Within PBEsol, MnNiGa2 intermetallic [P4/mmm, tetragonal] is found to have a density of states within about 0.2 eV of the Fermi energy of 0.433 states/eV per atom, a mean Fermi velocity ⟨vF⟩ of 4.135 10⁵ m/s, a spin polarisation of the electronic states near the Fermi level of -26.73 %, a polycrystalline shear modulus in the Voigt-Reuss-Hill approximation of 71.68 GPa, a Hill-averaged Young's modulus of 187.7 GPa and an elastic stiffness coefficient c11 of 274.2 GPa.
Within LDA, HfV intermetallic [Pm-3m, cubic] (spins up-up-down-down) is found to have a density of states within about 0.4 eV of the Fermi energy of 1.663 states/eV per atom and a maximum local spin moment of 1.224 μB.
ZnCdHg4S2Se4 [Cm, monoclinic] (+3% biaxial strain in the (100) plane) was studied in r²SCAN, where its average volume per atom equals 27.7 Å^3/atom.
Ba2AgCd4Al3 intermetallic [P-4m2, tetragonal] was studied in WC, where its density of states within about 0.2 eV of the Fermi energy equals 0.537 states/eV per atom.
Within r2SCAN+rVV10, the nickel aluminum chloride NiAlCl6 [C2/m, monoclinic] (+3% biaxial strain in the (100) plane) is found to have an average volume per atom of 22.2 Å^3/atom.
Within r2SCAN+SOC, La2Sc2HfZrPt4 [C222, orthorhombic] is found to have a formation energy from the elements of -1.06 eV atom⁻¹.
the potassium vanadium bromide KVBr6 [F-43m, cubic] was studied in PBEsol, where its formation energy from the elements equals -1.06 eV atom⁻¹.
ZrPd6Ga [Cmmm] (Cmmm order) was studied in r²SCAN, where its average volume per atom equals 15.4 Å^3/atom.
Within PET-OMAD-S (machine-learned potential), Au3InSnBi intermetallic [R3, rhombohedral] is found to have an average volume per atom of 22.5 Å^3/atom.
Ni2PdAuSn2 intermetallic [P4/nmm, tetragonal] was studied in HSE06 (remark: doubtful: it includes the strain energy of another functional's geometry), where its formation energy from the elements equals -0.21 eV atom⁻¹.
InBiSe2 [R3m] (+1% uniaxial strain along [1-100]) was studied in rSCAN, where its mh* (harmonic average over directions) equals 0.242 mₑ.
Within r²SCAN, the zinc lead tin sulfide ZnPb2SnS4 [C2/m, monoclinic] (remark: doubtful: it relaxed to a cell whose proportions differ from the given one's by over 8%) is found to have an average volume per atom of 24.8 Å^3/atom.
CoRu2Pd3 intermetallic [R32, rhombohedral] was studied in SevenNet-0 (machine-learned potential), where its average volume per atom equals 14.2 Å^3/atom.
Experimentally, C26H8Br2F14N2O4 (P-1) at ambient pressure has a volume of 11.57 Å³/atom (100 K, diffraction). Within SevenNet-l3i5+D3(BJ) (machine-learned potential), C26H8Br2F14N2O4 [P-1] (at 2 GPa) is found to have an average volume per atom of 10.3 Å^3/atom.
Sr4GeTeSe4 [I4/m, tetragonal] was studied in r²SCAN, where its average volume per atom equals 30.6 Å^3/atom.
TaAgGa2 [P4/mmm] was studied in r²SCAN, where its density of states within about 0.2 eV of the Fermi energy equals 0.252 states/eV per atom, its mean Fermi velocity ⟨vF⟩ equals 7.021 10⁵ m/s, its polycrystalline shear modulus in the Voigt-Reuss-Hill approximation equals 56.79 GPa, its Hill-averaged Young's modulus equals 150.7 GPa, its elastic stiffness coefficient c11 equals 204.6 GPa and its elastic stiffness coefficient c12 equals 123.0 GPa.
BaNiPb3 intermetallic [I4mm, tetragonal] was studied in PET-OMat-S (machine-learned potential), where its polycrystalline shear modulus in the Voigt-Reuss-Hill approximation equals 18.74 GPa, its Hill-averaged Young's modulus equals 49.31 GPa, its elastic stiffness coefficient c11 equals 69.57 GPa, its elastic stiffness coefficient c12 equals 36.45 GPa, its elastic stiffness coefficient c13 equals 31.24 GPa and its elastic stiffness coefficient c33 equals 65.36 GPa.
Zr4GaSiC2 [P-6m2] was studied in SG4, where its average volume per atom equals 16.2 Å^3/atom.
Within MACE-MPA-0 (machine-learned potential), Li2CuCl3 [I4/mmm] is found to have a frequency of the lowest Γ-point optical mode (negative values denote imaginary frequencies) of 33.50 cm^-1.
Ir2CuAl4 [R-3m] was studied in GAM, where its formation energy from the elements equals -0.36 eV atom⁻¹.
Ga5Sb2AsS3 [Pmm2, orthorhombic] was studied in TASK, where its conduction-band effective mass equals 0.25 mₑ.
Within HSE06+D3(BJ), C4H8N10O8 [P-1] (remark: doubtful: the cell isn't fully relaxed) is found to have a calculated bandgap energy of 3.87 eV.
ZrP2O6H2 [P-3m1] (+0.8% biaxial strain in the (0001) plane) was studied in LDA, where its conduction-band effective mass equals 0.93 mₑ.
Within PBEsol, TiPdAu [I4mm] (-3% uniaxial strain along [110], other dimensions held) is found to have a density of states within about 0.2 eV of the Fermi energy of 0.496 states/eV per atom, a mean Fermi velocity ⟨vF⟩ of 3.763 10⁵ m/s, a strain energy Es of 16.92 meV per atom and a σ_uniaxial (tensile > 0) of -11.29 GPa.